r²SCAN+D3(BJ) run on WBa2O5 (Pnma), +1.2% [100] uniaxial strain finished: mean electronic relative permittivity = 4.200, long-wavelength refractive index (mean over directions) = 2.050
PBEsol+D3(BJ)+SOC run on Al3InP2Sb2 (R3m) finished: formation energy = -0.15 eV/atom
DFT (PBEsol) run on Pd5In (P-62m) finished: bulk modulus = 183 GPa
hybrid DFT (HSE06) run on AuNiTi2 (P4mm), under biaxial strain of +2.4% in the (100) plane, other dimensions fixed finished: calculated band gap = 0.00 eV
hybrid DFT (HSE06) run on LaKGeF6 (P3) finished: elastic Debye temperature = 294.6 K
WC run on BaSrSeTe (R3m) finished: calculated smallest direct gap = 2.112 eV
SCAN0 run on InCuTeS (Cc) finished: calculated band gap = 1.79 eV
B3LYP run on WO3 (P-421m), (001) in-plane biaxial strain of -1.5% finished: lowest optical phonon at the zone centre (negative if imaginary) = -68.11 cm⁻¹
DFT (r2SCAN) run on MgYCuP2 (P3m1) finished: mean electron effective mass = 0.45 m_e
hybrid DFT (HSE06) run on CuAu-ordered InAgSe2 finished: calculated band gap = 0.75 eV; vs experiment: InAgSe2 (I-42d): band gap 1.2 eV (powder, optical band gap)
DFT (r2SCAN) run on Al3As2N (Cmc21) finished: density = 3.853 g/cm³, mean distance to the nearest neighbour = 2.099 Å, lattice constant a = 11.17 Å, lattice constant b = 6.344 Å, lattice constant c = 5.953 Å, mean distance from N to its 4 nearest neighbours = 1.936 Å
DFT (PBEsol) run on FePdOTe (P4/nmm), at a pressure of 4.5 GPa finished: volume = 14.9 Å³/atom
hybrid DFT (HSE06) run on V2TiBaO8 (C2/m) finished: calculated band gap = 3.88 eV
rVV10 run on PbSnSi2Te6 (P312) finished: density of states within about 0.4 eV of the Fermi level = 0.458 states/eV per atom, shear modulus (Hill average) = 7.08 GPa, Young's modulus (Hill average) = 19.40 GPa, highest zone-centre vibration of the computed cell = 432.4 cm⁻¹, Poisson's ratio (Hill average) = 0.371
PET-MAD-S 1.6 (machine-learned potential) run on Ga3In2P4Sb (R3m) finished: bulk modulus = 65 GPa
CAM-B3LYP run on Zn5Mg2Te7 (R3m) finished: calculated smallest direct gap = 4.742 eV